DFT results

orthorhombic Sc2ZrRu3Si3 (Amm2)
functional: GGA-PBEsol
lowest zone-centre optic mode frequency (negative when imaginary): 143.6 cm^-1
λ_e-ph: 0.372
electronic MFP λ_e (T = 300 K): 4.561 nm

rhombohedral BaCrF6 (R-3m), -0.5% biaxial strain parallel to (0001)
functional: r²SCAN
unit-cell edge length a: 7.317 angstrom
unit-cell parameter c: 7.121 angstrom
mass density: 4.576 g/cm³
mean nearest-neighbour (NN) spacing: 1.942 angstrom
shortest Cr–neighbor distance in the first coordination shell: 1.825 angstrom
longest Cr–X distance (X = first-shell neighbor): 1.825 angstrom
measured: unstrained BaCrF6 (R-3m): a = 7.328, c = 7.137 Å (diffraction)

tetragonal Ca2HgNP (P4/mmm)
functional: GGA-PBEsol
bulk modulus: 74 GPa

rhombohedral ordered Cs0.5K0.5Br (R-3m)
functional: r²SCAN+SOC
E_form: -2.1 eV per atom